First-principles data

Task: estimate the vdW-DF3-opt2 result for Bi substituting for Ga in delafossite CuGaO2 [R-3m] (25% Bi).
Answer: calculated maximum gap around the Fermi energy 1.280 eV and calculated ε(lowest unoccupied) − ε(highest occupied) 1.280 eV
In the lab, undoped CuGaO2 (R-3m) shows a band gap of 2.55 eV (powder, optical absorption).

Task: estimate the PBEsol result for Ba3Hf2ZrO9 [P-3m1].
Answer: calculated maximum gap around the Fermi energy 3.427 eV and calculated ε(lowest unoccupied) − ε(highest occupied) 3.427 eV

Task: estimate the HSE06 result for Br substituting for S in Cu2ZnGeS2Te2 [C2] (1 in 8).
Answer: calculated maximum gap around the Fermi energy 0.419 eV, calculated ε(lowest unoccupied) − ε(highest occupied) 0.419 eV, total spin moment per cell 1 μ_B and highest spin magnetic moment among all atomic sites 0.171 μ_B

Q: What does HISS give for a neutral O vacancy (next to 1 Al) in Y3AlO6 [R-3] (40-atom cell)?
A: The calculated maximum gap around the Fermi energy is 3.989 eV and the calculated ε(lowest unoccupied) − ε(highest occupied) is 2.704 eV.

Q: What does TM give for Mo at the Ti position in cubic SrTiO3 (1-in-8 replacement) (remark: doubtful: the moment doesn't fit the electron count, so bands are partly filled on this k-mesh)?
A: The calculated maximum gap around the Fermi energy is 1.462 eV and the calculated ε(lowest unoccupied) − ε(highest occupied) is 0.000 eV.
In experiments on undoped SrTiO3 (Pm-3m), the band gap is 3.2 eV (298 K).

Q: What does HSE06+D3(BJ) give for a neutral In vacancy (site 3 of 4) in In4Ga4Se7Te [Pm] (32-atom supercell)?
A: The calculated maximum gap around the Fermi energy is 1.295 eV and the calculated ε(lowest unoccupied) − ε(highest occupied) is 0.000 eV.

Q: What does r²SCAN give for Ga at the Ge position in CaGeO3 perovskite [Pnma] (1-in-8 replacement)?
A: The calculated maximum gap around the Fermi energy is 3.117 eV and the calculated ε(lowest unoccupied) − ε(highest occupied) is 0.000 eV.

Task: estimate the HSE06 result for a neutral Cd vacancy (site 3 of 5) in Cd5Zn3S7Se [P3m1] (48-atom cell).
Answer: calculated maximum gap around the Fermi energy 1.539 eV and calculated ε(lowest unoccupied) − ε(highest occupied) 0.000 eV

Q: What does r2SCAN+D3(BJ)-ATM give for CsSr2Nb3O10 [P4/mmm]?
A: The calculated maximum gap around the Fermi energy is 1.964 eV and the calculated ε(lowest unoccupied) − ε(highest occupied) is 1.964 eV.

Task: estimate the HSE06 result for a neutral Ga-on-In antisite defect (site 1 of 2) in Sc3In3Ga2N8 [C2/m] (48-atom supercell).
Answer: calculated maximum gap around the Fermi energy 2.510 eV and calculated ε(lowest unoccupied) − ε(highest occupied) 2.510 eV

Q: What does r²SCAN give for As at the Se position in RbFeSe2 [C2/c] (1-in-16 replacement) (remark: doubtful)?
A: The calculated maximum gap around the Fermi energy is 0.499 eV.

Task: estimate the HISS result for P at the C position (site 6 of 8) in TiSi7C8 [Cm] (1-in-16 replacement).
Answer: calculated maximum gap around the Fermi energy 1.416 eV, calculated ε(lowest unoccupied) − ε(highest occupied) 0.878 eV, total spin moment per cell 1 μ_B and highest spin magnetic moment among all atomic sites 0.461 μ_B

Task: estimate the HSE06 result for Al at the Ta position in M-YTaO4 [C2/c] (1-in-4 replacement).
Answer: calculated maximum gap around the Fermi energy 3.728 eV, calculated ε(lowest unoccupied) − ε(highest occupied) 1.855 eV, total spin moment per cell 2 μ_B and highest spin magnetic moment among all atomic sites 0.739 μ_B
When undoped YTaO4 (C2/c) is measured, the band gap is 5.0 eV (transmittance).

Q: What does r²SCAN give for O substituting for N in KTaN2 [I-42d] (1 in 16)?
A: The calculated maximum gap around the Fermi energy is 2.995 eV and the calculated ε(lowest unoccupied) − ε(highest occupied) is 0.000 eV.
Experiment gives undoped KTaN2 (Pbca) a band gap of 2.5 eV (powder, diffuse reflectance).

Task: estimate the HISS result for a neutral Cd vacancy (site 4 of 6) in Cd6STe5 [P3m1] (36-atom supercell).
Answer: calculated maximum gap around the Fermi energy 1.039 eV, calculated ε(lowest unoccupied) − ε(highest occupied) 0.000 eV and highest spin magnetic moment among all atomic sites 0.123 μ_B

Task: estimate the HSE06 result for Hg substituting for Al (next to 1 As and 3 Sb) in InAl3AsSb3 [Pm] (1 in 12).
Answer: calculated maximum gap around the Fermi energy 0.658 eV and calculated ε(lowest unoccupied) − ε(highest occupied) 0.000 eV

Task: estimate the HSE06 result for Be at the Ge position in orthorhombic GeSe (1-in-16 replacement).
Answer: calculated maximum gap around the Fermi energy 1.496 eV and calculated ε(lowest unoccupied) − ε(highest occupied) 1.496 eV
As measured, undoped GeSe (orthorhombic, Pnma) has a band gap of 1.16 eV.

Task: estimate the HSE06 result for S at the As position (site 1 of 3) in Ga7BAs4Sb4 [Amm2] (1-in-8 replacement).
Answer: calculated maximum gap around the Fermi energy 0.550 eV and calculated ε(lowest unoccupied) − ε(highest occupied) 0.000 eV

Task: estimate the r²SCAN result for cubic perovskite RbMnCl3.
Answer: calculated maximum gap around the Fermi energy 3.721 eV and calculated ε(lowest unoccupied) − ε(highest occupied) 3.721 eV

Task: estimate the r²SCAN result for F at the N position in rock-salt YN (12.5% F substitution).
Answer: calculated maximum gap around the Fermi energy 0.486 eV and calculated ε(lowest unoccupied) − ε(highest occupied) 0.000 eV
In experiments on undoped YN (Fm-3m), the band gap is 1.5 eV.

Q: What does r²SCAN give for Zn at the In position in CuAu-ordered CuInS2 [P-4m2] (10% Zn substitution)?
A: The calculated maximum gap around the Fermi energy is 0.486 eV and the calculated ε(lowest unoccupied) − ε(highest occupied) is 0.000 eV.
Experimentally, undoped CuInS2 (I-42d) has a band gap of 1.55 eV (bulk).

Task: estimate the r2SCANh result for a neutral O vacancy (4-fold site) in BaSrBiSbO6 [R3] (30-atom supercell).
Answer: calculated maximum gap around the Fermi energy 2.440 eV and calculated ε(lowest unoccupied) − ε(highest occupied) 2.440 eV

Task: estimate the r²SCAN result for In2Al4As3Sb3 [P3m1].
Answer: calculated maximum gap around the Fermi energy 0.210 eV and calculated ε(lowest unoccupied) − ε(highest occupied) 0.210 eV

Q: What does CAM-B3LYP+SOC give for Mo at the W position in ScInW2O8 [P-3m1] (16.7% Mo substitution)?
A: The calculated maximum gap around the Fermi energy is 7.852 eV and the calculated ε(lowest unoccupied) − ε(highest occupied) is 7.852 eV.